Simulation summary

* ZnCdSe2 in P3m1, no. 156, (11-20) facet, 8.4 Å thin film: HSE06@PBE ionization energy 6.47 eV
* GaAlSc2Mg2O8 in Pm, no. 6: PBEsol (remark: doubtful: it includes the strain energy of another functional's geometry) E_f -2.92 eV/atom
* Mg2Li in P-3m1, no. 164: PBEsol unit-cell parameter a 3.148 Å, length of lattice vector c 15.14 Å, volumetric mass density 1.420 g/cc, mean nearest-neighbor separation 3.080 Å, shortest interatomic contact 3.039 Å
* Ag2Sr in Imma, no. 74, (110) facet, 8.2 Å thin film: PBE surface energy per unit area 0.69 J/m2
* BN in P-6m2, no. 187: LDA computed largest gap near E_F 4.179 eV, computed E_LUMO − E_HOMO 4.179 eV; vs lab value: optical gap 6.04 eV (deep-UV cryogenic micro-photoluminescence of the exciton)
* Ga3AlP4 in P1, Si substituting for P (site 4 of 4), 1 in 16: r2SCAN computed largest gap near E_F 1.677 eV, computed E_LUMO − E_HOMO 0.000 eV
* Al5Ni2 in C2/m, no. 12, (100) facet, 13.3 Å thin film: PET-OMat-S (machine-learned potential) surface energy per unit area 1.05 J/m2
* MgKSb in P4/nmm, no. 129: PET-OMat-S (machine-learned potential) cell volume per atom 32.6 Å³ per atom; vs lab value: volume 31.65 Å³/atom (diffraction)